* LaNiAs (space group I41md): MS-PBEl density of states within about 0.2 eV of the Fermi level 0.515 states/eV per atom
* GaTaO4 (space group Cmmm): GGA-PBEsol volume 11 Å³ per atom
* rhombohedral RhInF6 (space group R-3, no. 148): r²SCAN+SOC theoretical smallest direct gap 2.155 eV
* trigonal Mg3SSe2 (space group P3m1, no. 156): HSE06 volume 25 Å³ per atom
* orthorhombic CN6O (space group Pnma, no. 62), under 2 GPa: MACE-MPA-0+D3(BJ) (machine-learned potential) volume 13 Å³ per atom [measured: CN6O (Pnma) at ambient pressure: volume = 13.58 Å³/atom (150 K, diffraction)]
* K2MgZnSTe2 (space group Cm): PET-OMat-S (machine-learned potential) lowest optical phonon at the zone centre (negative if imaginary) 55.44 cm⁻¹
* trigonal SnMgSeO6 (space group P312, no. 149): PBEsol+D3(BJ) theoretical smallest direct gap 1.043 eV
* trigonal ZnSrLiF6 (space group P312, no. 149): HSE06 lowest optical phonon at the zone centre (negative if imaginary) -395.4 cm⁻¹
* zinc blende beryllium telluride, under uniaxial strain of -2.25% in the [110] direction: r²SCAN volume 22 Å³ per atom
* GaAl2N3 (space group P3m1), +2% biaxial strain in the (0001) plane: r²SCAN lattice constant a 3.183 Å, lattice constant c 7.591 Å, density 4.131 g/cm³, mean distance to the nearest neighbour 1.908 Å, shortest distance from Ga to its first shell of neighbours 1.955 Å, longest distance from Ga to its first shell of neighbours 1.965 Å
* monoclinic La2SrBaF10 (space group C2, no. 5): r²SCAN highest zone-centre vibration of the computed cell 422.6 cm⁻¹
* rhombohedral Bi2SnSe2Te2 (space group R3m, no. 160), +0.8% equibiaxial strain in (0001): LDA (remark: doubtful: the gap is so narrow that the bands may be crossed or inverted) theoretical band gap 0.0 eV